First-principles data

LaNi2As2 in I4/mmm, +0.75% biaxial strain in the (001) plane by r²SCAN → cell volume per atom 17 Å3/atom
hexagonal C2 Nb4 Sn1 Zn1 in P-6m2, no. 187 by N12 → cell volume per atom 15 Å3/atom
tetragonal Be1 Ge2 N4 Zn1 in I-4, no. 82 by revPBE0 → cell volume per atom 10 Å3/atom
rhombohedral Lu2 N1 O1 in R-3m, no. 166 by LDA → cell volume per atom 12 Å3/atom
trigonal O3 Rb2 Te1 in P321, no. 150, under biaxial strain of +1.5% in the (0001) plane by optB86b-vdW → cell volume per atom 23 Å3/atom [expt.: unstrained O3 Rb2 Te1 (C2/m): volume = 22.73 Å³/atom (diffraction)]
orthorhombic Ba3 Se1 Te2 in Immm, no. 71 by GGA-PBEsol → cell volume per atom 40 Å3/atom
orthorhombic Ag1 Au3 Ta6 in Amm2, no. 38 by GGA-PBEsol → cell volume per atom 17 Å3/atom
tetragonal Ag1 Cd2 Pt1 in P4/mmm, no. 123 by PET-MAD-S 1.6 (machine-learned potential) → cell volume per atom 18 Å3/atom
tetragonal Ge1 La1 P1 Ru2 in I4mm, no. 107 by GGA-PBEsol → cell volume per atom 17 Å3/atom
Si5C in P-6m2, -1% uniaxial strain along [1-100] by PET-OMAD-S (machine-learned potential) → cell volume per atom 16 Å3/atom
trigonal Bi1 K3 O9 Ta2 in P-3m1, no. 164, under biaxial strain of +0.75% in the (0001) plane by HSE → cell volume per atom 13 Å3/atom
B7P2As3Sb2 in R3m, +1.2% biaxial strain in the (11-20) plane by CAM-B3LYP → cell volume per atom 15 Å3/atom
Mg5CdSe6 in Cm by HSE → cell volume per atom 27 Å3/atom
monoclinic Ba3 Mo1 O6 in C2/m, no. 12, under biaxial strain of +0.75% in the (001) plane by GGA-PBEsol → cell volume per atom 17 Å3/atom
orthorhombic Al5 Rh1 Ti2 in Cmmm, no. 65 by GGA-PBEsol → cell volume per atom 15 Å3/atom
tetragonal Al4 Ni1 Si1 in P4/mmm, no. 123 by r²SCAN → cell volume per atom 16 Å3/atom